Simulation summary

Formula & Space group & System & Functional & Remark & Result & experiment \\
\hline
triclinic CaGe2O5 & P-1 & biaxial ε_∥ = +1%, (100) plane & r2SCAN & - & atomic volume 11.5 Å³/atom & unstrained CaGe2O5 (P-1): volume 11.35 Å³/atom (diffraction) \\
rhombohedral H4SY2 & R-3m & - & RPA@r2SCAN & - & heat of formation -1.19 eV atom⁻¹ & - \\
orthorhombic Ba2O6ScTa & Amm2 & - & PET-OMAD-S (machine-learned potential) & doubtful & bulk modulus B_0 150 GPa & - \\
rhombohedral ordered Ge0.2Si0.8C & R3m & - & PBEsol & - & atomic volume 10.6 Å³/atom & - \\
hexagonal NaSe2Ta & P-6m2 & - & r2SCAN & - & atomic volume 20.3 Å³/atom & - \\
tetragonal CsF4Ga & P4/mmm & - & AK13 & - & calculated energy band gap 7.27 eV & - \\
tetragonal LaMgNS & P4/mmm & - & PBEsol & - & atomic volume 18.6 Å³/atom & - \\
zinc blende gallium mononitride & - & - & PBEsol+D4 & - & calculated energy band gap 1.83 eV & band gap 3.23 eV (cubic, 300 K) \\
Ti4SnPN2 & P-6m2 & - & HISS & - & DOS within ~0.2 eV of E_F 0.404 states/eV per atom & - \\
Ba4SbAs & P4/mmm & - & r2SCAN & - & heat of formation -1.09 eV atom⁻¹ & - \\
orthorhombic LiMgO3Tl & Imm2 & - & LDA & - & atomic volume 10.9 Å³/atom & - \\
tetragonal Al3NbRh2 & P4/mmm & biaxial ε_∥ = +2%, (001) plane & HSE06 & - & calculated energy band gap 0.00 eV & - \\
trigonal Ba3Nb2O9Sr & P-3m1 & biaxial ε_∥ = -1.5%, (10-10) plane & PBEsol & - & atomic volume 15.2 Å³/atom & unstrained Ba3Nb2O9Sr (P63/mmc): volume 16.33 Å³/atom (diffraction) \\
tetragonal GaTiZn2 & P4/mmm & lattice fixed to that of VZn2Ga & HSE06 & - & DOS within ~0.2 eV of E_F 0.277 states/eV per atom; mean carrier speed at the Fermi energy 6.825 10⁵ m/s & - \\
monoclinic sodium ozonide & P2_1 & at 10 gigapascals & HSE06 & - & calculated energy band gap 0.00 eV & - \\
rhombohedral MgS2Se2Zn3 & R3m & - & GW (G₀W₀@HSE06) & - & calculated energy band gap 3.23 eV & - \\
HgZn2CdSSe3 & Cm & +1.5% biaxial strain in the (001) plane & r2SCANh & - & calculated minimum direct band gap 1.320 eV & - \\
orthorhombic Mn5Si & Cmmm & - & PBEsol+DMFT & - & largest persistent d-electron local moment in the paramagnet 2.387 μ_B; largest equal-time local magnetic moment of any d shell 2.837 μ_B & - \\
TiPtAu2 & P4/mmm & - & HSE06 & - & net magnetic moment μ 0.45 Bohr magnetons per atom & - \\
cubic Li2NaP & Fm-3m & - & PBEsol & - & bulk modulus B_0 40 GPa & - \\
CaAgRhH6 & F-43m & +0.75% uniaxial strain along [001] & PET-OMat-S (machine-learned potential) & - & atomic volume 9.7 Å³/atom & - \\
monoclinic HfI6V & C2/m & biaxial ε_∥ = +1.5%, (0001) plane & r2SCAN+D3(BJ)-ATM & - & net magnetic moment μ 0.00 Bohr magnetons per atom & - \\
K2CuBr & Cmcm & - & LDA & - & heat of formation -0.81 eV atom⁻¹ & - \\
monoclinic AsBi2Ge2Mg2P & C2 & - & r2SCAN & - & Mg2Ge2PAs3–Mg2Ge2PBi3 mixing energy (C2 endmembers as reference) 33.17 meV atom⁻¹ & - \\
orthorhombic ordered In0.25Al0.75N & Amm2 & -0.8% uniaxial deformation along [100] & r2SCAN & - & atomic volume 11.6 Å³/atom & - \\
MoAu2 & Fd-3m & - & EAM (force field) & doubtful: the cell is unstable against strain in DFT & bulk modulus B_0 243 GPa & - \\
tetragonal InLa5 & P4/mmm & - & SevenNet-0 (machine-learned potential) & doubtful: it relaxed to a cell whose proportions differ from the given one's by over 8% & elastic constant C44 5.01 GPa; Poisson's ratio (Voigt–Reuss–Hill average) 0.448; isotropic aggregate V_P 2.376 km s⁻¹; polycrystalline transverse sound velocity 0.727 km s⁻¹; θ_D from elastic constants 75.21 K & - \\
triclinic K4NiP2S8 & P-1 & - & MACE-MPA-0+D3(BJ) (machine-learned potential) & - & atomic volume 24.6 Å³/atom & - \\
tetragonal ordered TiIn0.5Al0.5 & I-4m2 & - & r2SCAN & - & crystallographic density D_x 5.562 g/cm^3; mean NN distance 2.803 angstrom; a-axis lattice constant 3.964 angstrom; lattice parameter c 9.027 angstrom; ⟨d⟩ from the Ti site to its 12 NNs 2.937 angstrom & - \\
monoclinic Al4N2PSb & Pm & - & PBEsol & - & lowest zone-center optical phonon frequency (negative if imaginary) 93.12 cm⁻¹ & - \\
D022 Ni3V & - & biaxial ε_∥ = +1.5%, (001) plane & HSEsol & - & lowest zone-center optical phonon frequency (negative if imaginary) 199.6 cm⁻¹ & - \\
orthorhombic Al3Nb2Pt & Cmmm & - & PBEsol & - & θ_D from elastic constants 415.3 K & - \\